First-principles data

When tetragonal NbIrCo2 (P4/mmm, #123) (-0.8% (110) biaxial strain) is calculated with PET-OMat-S (machine-learned potential), the volume is 13.1 Å³ per atom. When Hg5MgSe2Te4 (P3m1) is calculated with MACE-MPA-0 (machine-learned potential), the bulk modulus is 36 GPa. When tetragonal Mg4Zn3O7 (I4/mmm, #139) is calculated with DFT-r2SCAN, the mean electron mass is 0.39 electron masses. We ran DFT-PBEsol on trigonal Ca2MgSe3 (P-3m1, #164) and found that its hole mass (harmonic mean over directions) is 0.391 m_e, its shear modulus (Hill average) is 35.05 GPa, its Young's modulus (Hill average) is 86.94 GPa, its elastic constant C11 is 99.31 GPa and its elastic constant C12 is 32.31 GPa. We ran DFT-HSE06 on tetragonal KNbO3 (-3% [001] uniaxial strain) and found that its theoretical smallest direct gap is 3.807 eV. When rhombohedral NaSe (R3m, #160) (lattice parameters set to NaS values) is calculated with DFT-r2SCAN, the theoretical band gap is 0.64 eV. When trigonal Na2TiF6 (P-31m, #162) is calculated with DSH, the theoretical band gap is 11.49 eV. We ran MACE-MPA-0 (machine-learned potential) on tetragonal LaFe2Ge2 (I4/mmm, #139) (+0.8% [100] uniaxial strain) (remark: without LO-TO splitting) and found that its top optical phonon is 254 cm⁻¹. We ran MS1 on tetragonal AgCd2GaTe4 (I-42m, #121) (+0.5% (001) biaxial strain) and found that its theoretical smallest direct gap is 0.619 eV. When AgC2N3 (Pnma) is calculated with DFT-r2SCAN (remark: without LO-TO splitting), the top optical phonon is 2353 cm⁻¹. When tetragonal HfZrGe (P4/nmm, #129) is calculated with DFT-r2SCAN, the density is 9.517 g/cm³, the mean distance to the nearest neighbour is 2.810 Å, the lattice constant a is 3.958 Å, the lattice constant c is 7.627 Å and the mean distance from the Ge site to its 9 nearest neighbours is 2.865 Å. When cubic RhPtAs (F-43m, #216) is calculated with PET-OMat-S (machine-learned potential) (remark: without LO-TO splitting), the top optical phonon is 197 cm⁻¹. We ran DFT-PBEsol on trigonal ZrNbAlC (P-3m1, #164) and found that its bulk modulus is 154 GPa. When rhombohedral Nb2B (R-3m, #166) is calculated with DFT-r2SCAN, the energy of formation is -0.26 eV per atom. We ran SevenNet-l3i5 (machine-learned potential) on cubic Ba2SnPbO6 (Fm-3m, #225) and found that its bulk modulus is 125 GPa. When trigonal MgZn5S6 (P3m1, #156) is calculated with DFT-PBEsol, the theoretical band gap is 2.20 eV. We ran PET-OMAD-S (machine-learned potential) on monoclinic MgPbSn2Te4 (P2/m, #10) and found that its volume is 30.5 Å³ per atom. We ran DFT-PBEsol on orthorhombic ordered CdPbS0.5SeTe0.5 (Amm2, #38) (remark: doubtful) and found that its mean electronic relative permittivity is 8.559 and its long-wavelength refractive index (mean over directions) is 2.926. We ran PET-OMAD-S (machine-learned potential) on tetragonal ZrWGeSi3 (P4mm, #99) and found that its shear modulus (Hill average) is 105.9 GPa, its Young's modulus (Hill average) is 259.2 GPa, its elastic constant C11 is 245.5 GPa, its elastic constant C12 is 118.4 GPa, its elastic constant C13 is 91.81 GPa and its elastic constant C33 is 319.4 GPa. When hexagonal WV3C4 (P-6m2, #187) (lattice parameters set to WMo3C4 values) is calculated with HSE12, the density of states within about 0.2 eV of the Fermi level is 0.473 states/eV per atom. We ran DFT-r2SCAN on hexagonal NiCo2SiGe (P-6m2, #187) (pressure: 12 GPa) and found that its lattice constant a is 3.692 Å, its lattice constant c is 4.825 Å, its density is 8.084 g/cm³, its mean distance to the nearest neighbour is 2.287 Å, its shortest distance from Ge to its first shell of neighbours is 2.413 Å and its longest distance from Ge to its first shell of neighbours is 2.441 Å. When trigonal RbCdYCl6 (P312, #149) is calculated with DFT-PBEsol, the energy of formation is -1.91 eV per atom. We ran DFT-HSE06 on tetragonal AgGaTe2 (P-4m2, #115) and found that its theoretical band gap is 0.52 eV. Experiment gives AgGaTe2 (I-42d) a band gap of 1.32 eV. We ran optB86b-vdW on 1T-NbTe2 (pressure: 2 GPa) and found that its density of states within about 0.2 eV of the Fermi level is 0.669 states/eV per atom and its mean Fermi velocity is 4.446 10⁵ m/s.